DFT results

SrAl2ZrO6 (strontium aluminum zirconium oxide) in P4/mmm was studied in PET-OMat-S+D3(BJ) (machine-learned potential), where its volume equals 10 Å³ per atom.
Within PBE, Sb3Se2S in P-3m1 (on the lattice of Bi3Se2S) (remark: doubtful) is found to have a density of states within about 0.2 eV of the Fermi level of 0.497 states/eV per atom.
MgCdTe2 (magnesium cadmium telluride) in P-4m2 was studied in PBE, where its volume equals 35 Å³ per atom.
Within PBE, KLaSn2O6 in Amm2 (+2% biaxial strain in the (010) plane, other dimensions held) (remark: doubtful) is found to have an energy relative to the unstrained cell of 9.118 meV/atom.
Within PBEsol, intermetallic TaW2Mo in P2/m (+2% uniaxial strain along [010]) is found to have a volume of 16 Å³ per atom.
Within r²SCAN+rVV10, LuAlO3 in C2/m is found to have a calculated band gap of 5.2 eV.
boron nitride (BN) in Fm-3m was studied in r2SCAN, where its volume equals 5 Å³ per atom. When BN (F-43m) is measured, the volume is 5.91 Å³/atom (diffraction).
Ba2AlTaO6 in P4/mmm (+5.4% shear strain between [100] and [001]) was studied in PBE (remark: doubtful), where its hole mass (harmonic mean over directions) equals 1.519 m_e.